Q: What does phonons at Γ and the response to a field (r2SCAN) give for In4Se3S in #186?
A: The total (electronic + ionic) dielectric constant passed to AMSET is 8.9 and the effective polar-mode energy E_po is 29 meV.

Task: estimate the r2SCAN+U result for SrV2(AsO4)2F2 in #1 (remark: without scattering by spins).
Answer: κ_L along a at 300 K (BTE, r2SCAN+U) 3.78 W/m·K, b-axis lattice thermal conductivity κ_l at T = 300 K from Boltzmann transport theory at the r²SCAN+U level 3.12 W/m·K, lattice thermal conductivity along the c axis at 300 K (BTE, r2SCAN+U) 3.29 W/m·K, maximum directional κ_L at 300 K from the r2SCAN+U phonon Boltzmann transport equation 3.89 W/m·K and orientation-averaged κ_ph at 300 K with all elements monoisotopic (Boltzmann transport, r2SCAN with a Hubbard U correction) 3.26 W/m·K

Q: What does r2SCAN give for Fe2Zn in #164?
A: The shear modulus G is 63 GPa and the Young's modulus of elasticity is 165 GPa.

Task: estimate the r2SCAN result for Zn5OSe4 in #119.
Answer: bulk modulus 76 GPa

Q: What does r2SCAN+rVV10 with independent particles and HSE06's gap give for Ga2SiTe in #122?
A: The variation of the optical absorption onset with polarisation is 0.12 eV, the IPA optical dielectric constant is 11.44, the photovoltaic efficiency limit for an absorber thickness of 500 nm is 17.2 % and the optical absorption coefficient α at 589 nm is 2.48 per μm.

Task: estimate the PBE0 result for TiVO4 in #20.
Answer: computed smallest valence-to-conduction band separation at the same k-point 3.00 eV, ρ_calc 4.05 g/cm3 and E_compound − E_competing phases 29 meV per atom

Q: What does r2SCAN give for the (10-11) facet of NiAs-type PdSb?
A: The work function Φ is 4.71 eV.

In experiments on PtS2 (P-3m1), the volume is 18.26 Å³/atom (diffraction).
Task: estimate the HSE06+D3 result for PtS2 in #164.
Answer: mean atomic volume 17.1 A^3/atom

Task: estimate the r2SCAN result for Zr8GeSi7 in #2.
Answer: r²SCAN fraction of the positive part of CTE(300 K) compensated by modes with γ_i < 0 0.00 % and direction-averaged CLTE at 300 K (full QHA with r2SCAN) 7.9 ×10⁻⁶ K⁻¹

Q: What does HSE06 give for Zn2Ge3O8 in #212?
A: The net magnetic moment μ is 0.00 μB per atom.

Q: What does r2SCAN give for TiMnAs2 in #164?
A: The maximum local magnetic moment is 3.78 Bohr magnetons, the magnetization is 0.70 T, the absolute DOS spin polarization at E_F is 1 % and the energy advantage of parallel spin alignment over the best alternative arrangement is 42 meV per magnetic atom.

Q: What does r2SCAN give for half-Heusler TiPtSn?
A: The lattice thermal conductivity along the most conductive direction at 300 K (BTE, r2SCAN) is 18.55 W/m·K.

Q: What does the RPA on a second structure type (on r2SCAN's orbitals) give for rocksalt ScBi (type: NiAs)?
A: The RPA total energy of the NiAs-type polymorph relative to this structure is -33 meV per atom.

Q: What does Boltzmann equation in r2SCAN+D4, with Zr's mass set to 183.8 give for CdI2-type ZrSe2 (temperature: 300, mass of: Zr, mass: 183.8)?
A: The directionally averaged κ_L at 300 K from the r2SCAN phonon BTE with one element's mass altered is 6.21 W/m·K, the lattice thermal conductivity along the most conductive direction at 300 K (BTE, r2SCAN, atomic mass of one element changed) is 8.54 W/m·K, the lattice thermal conductivity along the least conductive direction at 300 K (BTE, r2SCAN, one element's atomic mass modified) is 1.56 W/m·K, the ratio of κ_ph along the most conductive direction to that along the least conductive at 300 K with one element assigned a different mass (Boltzmann transport, r²SCAN meta-GGA) is 5.49, the isotopically pure average lattice thermal conductivity at 300 K (r2SCAN, BTE, one element's mass changed) is 6.31 W/m·K and the average frequency-normalised phonon broadening at 300 K from Boltzmann transport in r2SCAN with a modified mass for one element is 3.37 %.

Q: What does r2SCAN+U give for LaBi4Fe5O15 in P1?
A: The net magnetic moment μ is 0.00 μB per atom.

Q: What does a photodiode's simulation (drift-diffusion, with HSE06's gap and AMSET on r2SCAN's bands) give for delafossite CuScO2 in #166 (remark: for evenly absorbed light, since the calculation absorbs none)?
A: The photodetector bandwidth is 1.14 GHz and the saturation photocurrent density is 254.2 A/cm².

Task: estimate the HSEsol result for SrAu2S2 in #141.
Answer: computed band gap E_g 2.32 eV

Q: What does r2SCAN give for Zr9Re4P in #194?
A: The net magnetic moment μ is 0.00 μB per atom.

Task: estimate the r2SCAN result for the (130) facet of Ba3Au2Sn3 in #63.
Answer: work function Φ 3.12 eV

In the lab, BiInSe3 (alloy, R-3m) shows a band gap of 0.85 eV (film, optical).
Q: What does G0W0 with spin-orbit coupling give for BiInSe3 in R3m?
A: The computed band gap E_g is 0.74 eV.

Q: What does r2SCAN give for LiYMgTeO6 in #4 (no spin)?
A: The mean atomic volume is 11.3 A^3/atom.

Q: What does PBEsol give for BaThN2 in P63/mmc?
A: The bulk modulus is 115 GPa.

Q: What does Boltzmann equation in r2SCAN, with Se's mass set to 32.1 give for CdBe3Se4 in #160 (temperature: 300, mass of: Se, mass: 32.1)?
A: The off-diagonal share of the phonon thermal conductivity at 300 K from r2SCAN Boltzmann transport with one atomic species assigned a different mass is 1.36 %, the 4-phonon to total scattering rate ratio τ_4ph⁻¹/τ_tot⁻¹ for heat-carrying modes with one element's mass rescaled (phonon BTE, r2SCAN, 300 K) is 12.0 %, the Λ_50 at 300 K (phonon BTE, r2SCAN, mass of one element changed) is 29.7 nm, the a-axis lattice thermal conductivity κ_lat at 300 K with mass substitution on one element (r2SCAN, phonon BTE) is 16.45 W/m·K, the b-direction κ_ph at 300 K from the Peierls–Boltzmann equation at the r²SCAN level, with one element assigned a different atomic mass is 16.45 W/m·K and the r²SCAN Boltzmann transport lattice thermal conductivity κ_lat along c at 300 K with an artificial mass for one element is 7.11 W/m·K.

Task: estimate the r2SCAN result for La2ZnPdO6 in #14.
Answer: ρ_calc 7.27 g/cm3, E_compound − E_competing phases -58 meV per atom and cohesive energy E_c 5.47 eV per atom